Q: What does r²SCAN give for hexagonal TiV$_{2}$ (10$\bar{1}$0) [P6$_{3}$/mmc] (4.3 Å thick film)?
A: The work function is 4.0 eV.

Q: What does SevenNet-l3i5 (machine-learned potential) give for a neutral Ca vacancy (14-fold site) in Ca5Ga2Al [Fmmm] (32-atom cell, from the pure elements)?
A: The formation energy is 1.4 eV.

Task: estimate the r²SCAN-L result for tetragonal MoPdVW [I4mm] (remark: doubtful: the average over energy may be far from the value at the Fermi level itself, and can even change the other way).
Answer: density of states within about 0.4 eV of the Fermi level 0.721 states/eV per atom

Q: What does HSE12 give for orthorhombic CrGe$_{2}$ [Pnma]?
A: The calculated band gap is 0.0 eV.

Q: What does r²SCAN+D3(BJ) give for a neutral S vacancy (site 5 of 6) in Hf3ZrS6Se2 [P3m1] (36-atom cell, from the pure elements)?
A: The formation energy is 4.7 eV.

Task: estimate the HSE result for rhombohedral BaP$_{2}$Zr (11$\bar{2}$0) [R$\bar{3}$m] (9.8 Å thick film) (remark: doubtful: it includes the strain energy of another functional's geometry).
Answer: surface energy 0.9 J/m²

Q: What does HSE12s give for Y8IrZn2 [C2/m]?
A: The density of states within about 0.4 eV of the Fermi level is 0.652 states/eV per atom.

Q: What does PBEsol+DMFT give for MnFe5Sn2 [Amm2]?
A: The calculated band gap is 0.0 eV.

Task: estimate the HSE result for monoclinic Rb$_{2}$Se$_{4}$Sn$_{2}$Sr (010) [C2/m] (8.4 Å thick film).
Answer: ionization energy 4.4 eV

Q: What does r²SCAN give for the Br$_{C}$ defect in 2H-CSi [P6$_{3}$mc] (1-in-36 replacement)?
A: The substitution energy is 8.9 eV.

Q: What does r²SCAN+SOC give for the neutral H$_{i}$ defect in tetragonal CdF$_{6}$K$_{2}$Na [I4/m] (pure-element reservoirs, 30-atom supercell)?
A: The formation energy is -3.4 eV.

Q: What does vdW-DF3-opt1 give for MnP-type IrSi (010) (8.1 Å thick film)?
A: The work function is 5.1 eV.
When IrSi (Pnma) is measured, the work function is 5.08 eV (photoemission in UHV).

Task: estimate the r²SCAN result for orthorhombic CoSnTi [Pnma].
Answer: volume 17 Å³ per atom
When CoSnTi (F-43m) is measured, the volume is 18.08 Å³/atom (diffraction).

Task: estimate the GGA-PBEsol result for orthorhombic Ba$_{4}$S$_{2}$Sb (110) [Cmcm] (8.9 Å thick film).
Answer: density of states within about 0.2 eV of the Fermi level 0.747 states/eV per atom

Task: estimate the r²SCANh result for monoclinic ordered Cd$_{0.5}$Zn$_{0.5}$S [Cm].
Answer: calculated widest gap near the Fermi level 2.552 eV and calculated gap between filled and empty levels 2.552 eV

Task: estimate the r²SCAN result for the C$_{O}$ defect (5-fold site) in orthorhombic Ca$_{2}$O$_{4}$Sn [Pbam] (1-in-32 replacement) (remark: doubtful).
Answer: largest spin moment on one atom 1.217 μB